Calculated properties

At the r2SCAN level, the (11-20) facet of TaNbC2 (space group P-6m2) (5.5 Å thick layer) shows a WF of 3.77 eV.
At the LDA level, the (001) facet of tin monocarbide (SnC) (space group Fm-3m) (7.1 Å thick layer) (remark: doubtful) shows a density of states within about 0.2 eV of the Fermi energy of 0.483 states/eV per atom.
According to LDA, the (100) surface of Al2SeS (space group Pmn21) (3.7 Å film) has an E_vac − E_CBM of 3.68 eV.
When bulk Te (P3221) is measured, the band gap is 0.33 eV (single crystal, 10 K, absorption edge fitted with exciton theory). At the HSE06+D3(BJ) level, the (0001) facet of trigonal tellurium (space group P3121) (4.0 Å thick layer) shows a calculated VBM–CBM gap of 0.00 eV.
According to PW91, the (100) facet of TaW (space group C2/m) (16.0 Å thick layer) has a WF of 4.06 eV.
At the r2SCAN level, the (010) facet of InGa2As3 (space group Imm2) (12.5 Å thick layer) shows an ionization potential (IP) of 5.14 eV.
At the LAK level, a Sc(i)[0] center in ScInSi2O7 (space group C2) (33-atom simulation cell) shows a net spin magnetic moment per cell of 1 Bohr magnetons and a maximum local spin moment of 0.449 Bohr magnetons.
At the LDA level, a 2D sheet of Hf2TiS6 (space group C2/m) (2L) shows an E_vac − E_CBM of 5.91 eV.
At the r²SCAN+rVV10 level, a C(i)[0] center in graphite (carbon) (space group P63/mmc) (48-atom simulation cell) (remark: doubtful) shows a net spin magnetic moment per cell of 0.450 Bohr magnetons and a maximum local spin moment of 0.050 Bohr magnetons.
At the LAK level, a Zr(Ta) center in TaSiAs (space group P4/nmm) (doped with 12.5% zirconium) shows a density of states within about 0.4 eV of the Fermi energy of 0.230 states/eV per atom.
According to PBE, a film with its surfaces parallel to the (0001) planes of elemental lithium (Li) (thickness ≈ 10 Å, Ag substituted for the outermost Li) has a WF of 4.00 eV.
Experiment gives Al0.5Ga1.5O3 (alloy, monoclinic beta, C2/m) a band gap of 5.15 eV (film, XPS energy loss onset). At the PBE level, AlGa3O6 (space group Cm) shows a calculated VBM–CBM gap of 2.52 eV.
At the rev-vdW-DF2 level, the (11-20) facet of WC-type molybdenum monophosphide (9.6 Å thick layer) shows a WF of 4.79 eV.
Experimentally, SnO2 (P42/mnm) has a volume of 11.92 Å³/atom (diffraction). At the PBE level, pyrite-type tin(IV) oxide (space group Pa-3) shows a volume of 11.5 A^3/atom.
According to HSE06@PBE, the (11-20) facet of NaBiTe2 (space group R-3m) (6.8 Å thick layer) has an E_vac − E_CBM of 3.94 eV.
At the PBEsol level, Fe substituting for Co in B20 CoSi (space group P213) (25% Fe) shows a net spin magnetic moment per cell of 0.984 Bohr magnetons and a maximum local spin moment of 0.425 Bohr magnetons.
According to LDA, an In(Ga)[0] center (site 2 of 3) in Cu4InGa3O8 (space group P2/m) (32-atom simulation cell, with respect to the elemental phases) (remark: doubtful: it includes the strain energy of another functional's geometry) has a formation energy of 1.35 eV.
At the PET-OMat-S (machine-learned potential) level, a neutral Sn vacancy in SnBiSbTe4 (space group C2/m) (42-atom cell, from the pure elements) (remark: doubtful: it includes the strain energy of another functional's geometry) shows a formation energy of 1.00 eV.
At the PBE level, the (11-20) surface of GaAlP2 (space group R3m) (11.7 Å film) shows an ionization potential (IP) of 5.54 eV.
According to PBEsol, the (11-20) surface of MgHgSeTe (space group P3m1) (6.7 Å film) has a mean nearest-neighbor separation of 2.610 Å, a film thickness t from the outermost nuclear positions of 4.928 Å and a minimum atomic pair distance r_min of 2.516 Å.
At the PBE+D3(BJ) level, a 2D sheet of monoclinic indium(II) selenide (1L) shows a cleavage energy of 0.47 J/m².
At the PBE level, a neutral Ga-on-As antisite in InGaPAs (space group P3m1) (36-atom cell, from the pure elements) shows a formation energy of 1.81 eV.
According to PBE, a film with its surfaces parallel to the (001) planes of indium monoarsenide (InAs) (thickness ≈ 14 Å, N substituted for the outermost As) has a mean nearest-neighbor separation of 2.540 Å, a vertical height h between the lowest and highest atoms of 11.02 Å and a nearest-neighbour separation between a substitutional atom and the host film of 2.198 Å.
According to PBEsol, VGeH (space group P-6m2) has a cell parameter a of 3.194 Å, a c-axis length of 3.482 Å, a crystallographic density Dx of 6.727 g/cm³, a mean nearest-neighbor separation of 2.075 Å and a mean bond length at the Ge site for 12-fold coordination of 2.536 Å.